Computed values

Formula; Space group; Case; Theory; Remark; Result; experiment
orthorhombic LaGaO3; Pnma; -; HSE06+D3; -; volume 11.5 Å³ per atom; volume 11.78 Å³/atom (diffraction)
cubic SrF2; Fm-3m; -; r2SCAN+D3; -; bulk modulus 76 GPa; bulk modulus 74 GPa
B33 NiZr; -; -; DFT-PBE; -; volume 16.8 Å³ per atom; volume 16.65 Å³/atom (diffraction)
YIG (Fe5Y3O12); -; -; revPBE+D3; of the electrons alone, at long wavelengths; "refractive index 3.01; birefringence 0.000"; refractive index 2.22 (single crystal, at 1153 nm)
C15 CaAl2; Fd-3m; -; revTPSS; -; "elastic constant C33 122 GPa; elastic constant C44 44.3 GPa; elastic constant C66 44.3 GPa"; -
ZnCu2SiS4; Pmn21; based on the r2SCAN crystal structure; PBE0; -; calculated least direct gap 3.37 eV; smallest direct gap 3.39 eV (wurtz-stannite, single crystal, E perpendicular to c, extrapolated to 0 K, piezoreflectance)
OsGe2; C2/m; -; r2SCAN+rVV10; -; "lattice constant a 8.975 Å; lattice constant b 3.100 Å; lattice constant c 7.689 Å; cell angle β 119.19 degrees"; -
Cr2O3; R-3c; -; AM05; -; spin moment of Cr 2.10 μB; ordered moment 2.76 μB (for Cr, extrapolated to 0 K)
schreibersite (Fe3P); -; -; DFT-PBE; -; "lattice constant a 9.044 Å; lattice constant c 4.373 Å"; a = 9.107, c = 4.46 Å (tetragonal)
Mn4Nb2O9; P-3c1; -; revPBE+D3; "D3 may have made this false; of the electrons alone, at long wavelengths"; "refractive index 2.71; birefringence 0.186"; -
ZnAs2; P21/c; -; DFT-PBE; -; calculated least direct gap 0.23 eV; band gap 0.92 eV
Ag2RbSbS4; P3221; -; PBE0; -; formation energy -0.49 eV per atom; -
Be4Si2O9H2; Cmc21; -; DFT (r2SCAN); -; "elastic constant C33 237 GPa; elastic constant C44 94.3 GPa; elastic constant C66 64.3 GPa"; -
413 MAX phase Ti4AlN3; -; -; rVV10; -; "lattice constant a 3.008 Å; lattice constant c 23.541 Å"; a = 2.99, c = 23.37 Å
magnetite (Fe3O4); Fd-3m; -; PBE+U; without LO-TO splitting; highest zone-center phonon 632 cm⁻¹; highest zone-centre phonon 668 cm⁻¹ (cubic inverse spinel, single crystal, Raman spectroscopy)
WZnBa2O6; Fm-3m; -; hybrid DFT (HSE06); -; calculated least direct gap 4.64 eV; -